Computed values

Crystal; Symmetry; Case; expt.; Method; Cell volume per atom [Å³ per atom]
Ta4GeC3; P-43m; -; -; PET-MAD-S 1.6 (machine-learned potential); 16.3
In3Sr; P63/mmc; -; -; DFT-PBEsol; 27.4
Ni3Sn2Bi2; C2/m, #12; +3% (001) biaxial strain; -; DFT-r2SCAN; 19.9
Sb2O3; P-3m1; -; Sb2O3 (Fd-3m): volume 17.34 Å³/atom (diffraction); DFT-PBE; 14.9